r²SCAN+D4 run on Rb2CsSbF6 (R3) finished: static εr = 7.9
HISS run on Mo4W5 (I4/mmm) finished: volume = 15.6 Å³ per atom
HSE06 run on CuBeP (F-43m) finished: volume = 12.7 Å³ per atom
PBEsol+D3 run on PbGe4C (I-4m2), under an applied pressure of 3 GPa finished: volume = 20.2 Å³ per atom
r2SCAN run on Mg3BeSeTeS2 (Cm), under uniaxial strain of +0.8% in the [010] direction finished: min. optical phonon freq. at Γ (imag. as negative) = 65.38 1/cm, mean clamped-ion dielectric constant = 4.577, long-wavelength refractive index n∞ averaged over polarisation directions = 2.139
r2SCAN run on Al2InN3 (P3m1), (10-10) plane strained biaxially by +0.75% (remark: without LO-TO splitting) finished: ω_max(Γ) = 833 1/cm
r²SCAN0 run on ordered Sn0.25Si0.75 (Cmcm) finished: calculated E_gap = 1.58 eV
MS2 run on Sc2MgSe (R-3m) finished: formation energy from the elements = -0.81 eV per atom
PBEsol run on K3NbS4 (I-43m) finished: static εr = 10.1
HISS run on Sn2Cd2MgSe5 (R3m) (remark: doubtful) finished: calculated minimum direct band gap = 0.859 eV
optPBE-vdW run on ordered Ga0.2Al0.8N (I-4) finished: formation energy from the elements = -1.38 eV per atom
PBEsol+D3(BJ) run on PbSn4 (I4/m) (remark: doubtful) finished: DOS within ~0.2 eV of EF = 0.457 states/eV per atom
r2SCAN run on In3Ga2As5 (R3m) (remark: without LO-TO splitting) finished: ω_max(Γ) = 262 1/cm [observed: In0.6Ga0.4As (alloy, F-43m): highest zone-centre phonon = 255 cm⁻¹ (far-infrared reflectivity)]
OFR2 run on Au2HgGeTe4 (I-42m), -1% uniaxial strain along [100] finished: DOS within ~0.2 eV of EF = 0.136 states/eV per atom
MACE-MPA-0 (machine-learned potential) run on MgGe2Zn4O7 (R3m) (remark: without LO-TO splitting) finished: ω_max(Γ) = 550 1/cm
r2SCAN run on KAsS2 (P-3m1) finished: formation energy from the elements = -0.61 eV per atom
B1WC run on ZnHg2Te3 (Imm2) finished: calculated minimum direct band gap = 0.480 eV
PET-OMAD-S (machine-learned potential) run on PbLi2GeSe2S2 (Fmm2) finished: volume = 21.5 Å³ per atom
PBEsol run on LuAs2P (Pm), using the LaAs2P cell parameters finished: DOS within ~0.2 eV of EF = 0.101 states/eV per atom
PET-OMat-S (machine-learned potential) run on HfCdSb (P4/nmm), using the ZnHfSb cell parameters finished: min. optical phonon freq. at Γ (imag. as negative) = 70.22 1/cm
r2SCAN run on Ag3Si2 (R-3m), using the Cu3Si2 cell parameters finished: nearest-neighbor distance averaged over all atoms = 2.452 Å, mean distance d_avg of the 12 nearest atoms from the Ag site = 2.601 Å
optPBE-vdW run on PbSnNi2O6 (R3) finished: DOS within ~0.4 eV of EF = 0.409 states/eV per atom, spin polarization around the Fermi energy = 12.12 %, highest spin magnetic moment among all atomic sites = 1.532 μB
LDA run on CBrN (Pmmn), under an applied pressure of 8 GPa finished: calculated E_gap = 2.90 eV
PBEsol run on SnCuAg2S4 (I-4) finished: DOS within ~0.2 eV of EF = 0.591 states/eV per atom, Voigt–Reuss–Hill shear modulus = 16.86 GPa, isotropic Young's modulus in the Voigt–Reuss–Hill (VRH) scheme = 46.90 GPa, elastic stiffness constant C11 = 84.57 GPa, elastic stiffness constant C12 = 67.54 GPa, elastic stiffness constant C13 = 64.52 GPa